## Mg5RhZn [P4/mmm]
AM05 results
C33: 73.06 GPa
C44: 36.62 GPa
Poisson's ratio (Voigt–Reuss–Hill average): 0.287
speed of sound (longitudinal, polycrystalline): 5.205 km/s
shear sound speed (polycrystalline): 2.846 km/s
elastic Debye temperature θ_D: 350.4 K

## rhombohedral tin antimonide [R3m]
r2SCAN+rVV10 results
C33: 32.25 GPa
C44: 12.30 GPa
Poisson's ratio (Voigt–Reuss–Hill average): 0.264

## tetragonal ordered Ba0.5Sr0.5Te [P4/mmm]
LDA results
C33: 91.58 GPa
C44: 12.89 GPa
Poisson's ratio (Voigt–Reuss–Hill average): 0.262
speed of sound (longitudinal, polycrystalline): 3.515 km/s
shear sound speed (polycrystalline): 1.996 km/s
elastic Debye temperature θ_D: 196.6 K

## tetragonal ordered CsSrP0.5As0.5 [P4mm]
r2SCAN results
C33: 33.80 GPa
C44: 4.21 GPa
Poisson's ratio (Voigt–Reuss–Hill average): 0.309
speed of sound (longitudinal, polycrystalline): 2.896 km/s
shear sound speed (polycrystalline): 1.523 km/s
elastic Debye temperature θ_D: 147.8 K

## α-cristobalite SiO2 [P41212]
r2SCAN results
C33: 46.77 GPa
C44: 75.32 GPa
Poisson's ratio (Voigt–Reuss–Hill average): -0.235
speed of sound (longitudinal, polycrystalline): 5.551 km/s
shear sound speed (polycrystalline): 4.283 km/s
elastic Debye temperature θ_D: 560.9 K
experiment: C33 = 42.4 GPa (Brillouin scattering), C44 = 67.2 GPa (single crystal, Brillouin scattering), Poisson's ratio = -0.166 (α-cristobalite, 298 K, isotropic aggregate average from single-crystal elastic constants), Debye temperature = 475 K (cristobalite, low-temperature limit); SiO2 (amorphous): longitudinal speed of sound = 5.96 km/s (typical value for silica optical fibre), transverse speed of sound = 3.76 km/s

## RbTlZn2Bi2 [P-3m1]
r2SCAN results
C33: 25.14 GPa
C44: 12.27 GPa
Poisson's ratio (Voigt–Reuss–Hill average): 0.257
speed of sound (longitudinal, polycrystalline): 2.541 km/s
shear sound speed (polycrystalline): 1.454 km/s
elastic Debye temperature θ_D: 149.4 K

## tetragonal MoRu4Al3 [P4/mmm]
HSE06 results
C33: 454.8 GPa
C44: 120.3 GPa
Poisson's ratio (Voigt–Reuss–Hill average): 0.274
speed of sound (longitudinal, polycrystalline): 6.964 km/s
shear sound speed (polycrystalline): 3.883 km/s
elastic Debye temperature θ_D: 541.2 K

## tetragonal In2GaBP4 [I-42m]
r2SCAN results
C33: 150.0 GPa
C44: 64.92 GPa
Poisson's ratio (Voigt–Reuss–Hill average): 0.253
calculated Vickers hardness (empirical relation): 7.854 GPa
speed of sound (longitudinal, polycrystalline): 5.947 km/s
shear sound speed (polycrystalline): 3.418 km/s

## trigonal Cd3STe2 [P3m1]
GAM results
C33: 62.08 GPa
C44: 11.49 GPa
Poisson's ratio (Voigt–Reuss–Hill average): 0.326
speed of sound (longitudinal, polycrystalline): 3.193 km/s
shear sound speed (polycrystalline): 1.622 km/s
elastic Debye temperature θ_D: 166.3 K

## tetragonal Hf5Ru3 [P4/mmm]
PBEsol results
C33: 260.6 GPa
C44: 85.10 GPa
Poisson's ratio (Voigt–Reuss–Hill average): 0.286
speed of sound (longitudinal, polycrystalline): 4.543 km/s
shear sound speed (polycrystalline): 2.485 km/s
elastic Debye temperature θ_D: 317.3 K

## PtBi [P63/mmc], on the lattice of PtSb
r2SCAN results
C33: 270.3 GPa
C44: 57.11 GPa
Poisson's ratio (Voigt–Reuss–Hill average): 0.409
speed of sound (longitudinal, polycrystalline): 3.830 km/s
shear sound speed (polycrystalline): 1.504 km/s
elastic Debye temperature θ_D: 184.2 K
experiment: unstrained PtBi (P63/mmc): Debye temperature = 157.6 K (single crystal, calorimetric, T^3 term of the low-temperature heat capacity in 0.1 T)

## tetragonal W5Rh [P4/mmm]
PBEsol results
C33: 384.3 GPa
C44: 124.0 GPa
Poisson's ratio (Voigt–Reuss–Hill average): 0.357
speed of sound (longitudinal, polycrystalline): 4.905 km/s
shear sound speed (polycrystalline): 2.316 km/s
elastic Debye temperature θ_D: 311.6 K

## tetragonal PaAsSe [P4/nmm]
PBEsol results
C33: 161.2 GPa
C44: 47.45 GPa
largest single-site spin moment (m_max): 0.402 Bohr magnetons
Poisson's ratio (Voigt–Reuss–Hill average): 0.287
speed of sound (longitudinal, polycrystalline): 4.230 km/s
shear sound speed (polycrystalline): 2.312 km/s

## Hf3TaBi2As2 [P3m1], on the lattice of Hf3ZrBi2As2
r2SCAN results
C33: 163.0 GPa
C44: 86.52 GPa
Poisson's ratio (Voigt–Reuss–Hill average): 0.282
speed of sound (longitudinal, polycrystalline): 3.819 km/s
shear sound speed (polycrystalline): 2.104 km/s
elastic Debye temperature θ_D: 246.9 K

## tetragonal Hf2OsPdP2 [P-4m2]
r2SCAN results
C33: 211.2 GPa
C44: 67.19 GPa
Poisson's ratio (Voigt–Reuss–Hill average): 0.358
speed of sound (longitudinal, polycrystalline): 4.678 km/s
shear sound speed (polycrystalline): 2.197 km/s
elastic Debye temperature θ_D: 281.9 K

## PtNi2Si4 [R-3m]
HSE06 results
C33: 393.6 GPa
C44: 87.72 GPa
Poisson's ratio (Voigt–Reuss–Hill average): 0.328
speed of sound (longitudinal, polycrystalline): 6.084 km/s
shear sound speed (polycrystalline): 3.076 km/s
elastic Debye temperature θ_D: 431.4 K

## Mn2C [P63/mmc]
PBEsol results
C33: 805.8 GPa
C44: 233.9 GPa
Poisson's ratio (Voigt–Reuss–Hill average): 0.218
speed of sound (longitudinal, polycrystalline): 9.209 km/s
shear sound speed (polycrystalline): 5.532 km/s
elastic Debye temperature θ_D: 890.1 K

## hexagonal La6InPb2 [P-62m]
PBEsol results
C33: 48.24 GPa
C44: 14.88 GPa
Poisson's ratio (Voigt–Reuss–Hill average): 0.369
speed of sound (longitudinal, polycrystalline): 2.881 km/s
shear sound speed (polycrystalline): 1.312 km/s
elastic Debye temperature θ_D: 137.8 K

## tetragonal cuprous aluminum tetrabromide [I-4]
AM05 results
C33: 18.03 GPa
C44: 10.02 GPa
Poisson's ratio (Voigt–Reuss–Hill average): 0.199
speed of sound (longitudinal, polycrystalline): 2.083 km/s
shear sound speed (polycrystalline): 1.277 km/s
elastic Debye temperature θ_D: 134.9 K

## tetragonal ordered Mg0.5Zn1.5LaAl2 [P-4m2]
PBEsol results
C33: 111.8 GPa
C44: 62.63 GPa
Poisson's ratio (Voigt–Reuss–Hill average): 0.229
speed of sound (longitudinal, polycrystalline): 5.231 km/s
shear sound speed (polycrystalline): 3.102 km/s
elastic Debye temperature θ_D: 375.1 K

## Se7O6F30 [R-3]
rVV10 results
C33: 42.72 GPa
C44: 4.74 GPa
Poisson's ratio (Voigt–Reuss–Hill average): 0.267

## trigonal Ni5CuIn9 [P31m]
PBEsol results
C33: 218.5 GPa
C44: 58.12 GPa
Poisson's ratio (Voigt–Reuss–Hill average): 0.287
speed of sound (longitudinal, polycrystalline): 4.505 km/s
shear sound speed (polycrystalline): 2.464 km/s
elastic Debye temperature θ_D: 315.0 K

## trigonal TaPtS3Se [P3m1]
rVV10 results
C33: 41.89 GPa
C44: 15.70 GPa
Poisson's ratio (Voigt–Reuss–Hill average): 0.252

## Sc3Ni2Ag [P4/mmm]
PBEsol results
C33: 154.0 GPa
C44: 45.35 GPa
Poisson's ratio (Voigt–Reuss–Hill average): 0.328
speed of sound (longitudinal, polycrystalline): 5.214 km/s
shear sound speed (polycrystalline): 2.638 km/s
elastic Debye temperature θ_D: 345.4 K

## tetragonal PdCuSn4 [P4/mmm]
r2SCAN results
C33: 119.6 GPa
C44: 13.66 GPa
Poisson's ratio (Voigt–Reuss–Hill average): 0.403
speed of sound (longitudinal, polycrystalline): 3.612 km/s
shear sound speed (polycrystalline): 1.456 km/s
elastic Debye temperature θ_D: 174.1 K

## rhombohedral GeWF6 [R-3]
PBEsol results
C33: 37.23 GPa
C44: 21.34 GPa
Poisson's ratio (Voigt–Reuss–Hill average): 0.201
speed of sound (longitudinal, polycrystalline): 2.177 km/s
shear sound speed (polycrystalline): 1.332 km/s
elastic Debye temperature θ_D: 175.5 K

## rhombohedral B2AsBi [R3m]
r2SCAN results
C33: 255.7 GPa
C44: 78.62 GPa
Poisson's ratio (Voigt–Reuss–Hill average): 0.167
speed of sound (longitudinal, polycrystalline): 5.438 km/s
shear sound speed (polycrystalline): 3.439 km/s
elastic Debye temperature θ_D: 437.4 K

## rhombohedral ordered AlP0.5As0.5 [R-3m], on the lattice of Ga2PAs
PBEsol results
C33: 171.8 GPa
C44: 29.37 GPa
Poisson's ratio (Voigt–Reuss–Hill average): 0.306
speed of sound (longitudinal, polycrystalline): 6.576 km/s
shear sound speed (polycrystalline): 3.479 km/s
elastic Debye temperature θ_D: 415.9 K

## rhombohedral LiScSn2O6 [R3]
PBEsol results
C33: 221.5 GPa
C44: 76.30 GPa
Poisson's ratio (Voigt–Reuss–Hill average): 0.278
speed of sound (longitudinal, polycrystalline): 6.573 km/s
shear sound speed (polycrystalline): 3.644 km/s
elastic Debye temperature θ_D: 535.2 K

## tetragonal MnCoHfSi2 [I-4m2]
PBEsol results
C33: 294.4 GPa
C44: 98.98 GPa
Poisson's ratio (Voigt–Reuss–Hill average): 0.312
speed of sound (longitudinal, polycrystalline): 6.012 km/s
shear sound speed (polycrystalline): 3.141 km/s
elastic Debye temperature θ_D: 440.7 K

## tetragonal niobium(IV) fluoride [I4/mmm]
r2SCAN+rVV10 results
C33: 42.71 GPa
C44: 20.89 GPa
Poisson's ratio (Voigt–Reuss–Hill average): 0.225

## tetragonal SrTe3 [P-42_1m]
vdW-DF3-opt2 results
C33: 66.32 GPa
C44: 22.28 GPa
Poisson's ratio (Voigt–Reuss–Hill average): 0.254
speed of sound (longitudinal, polycrystalline): 3.226 km/s
shear sound speed (polycrystalline): 1.853 km/s
elastic Debye temperature θ_D: 192.9 K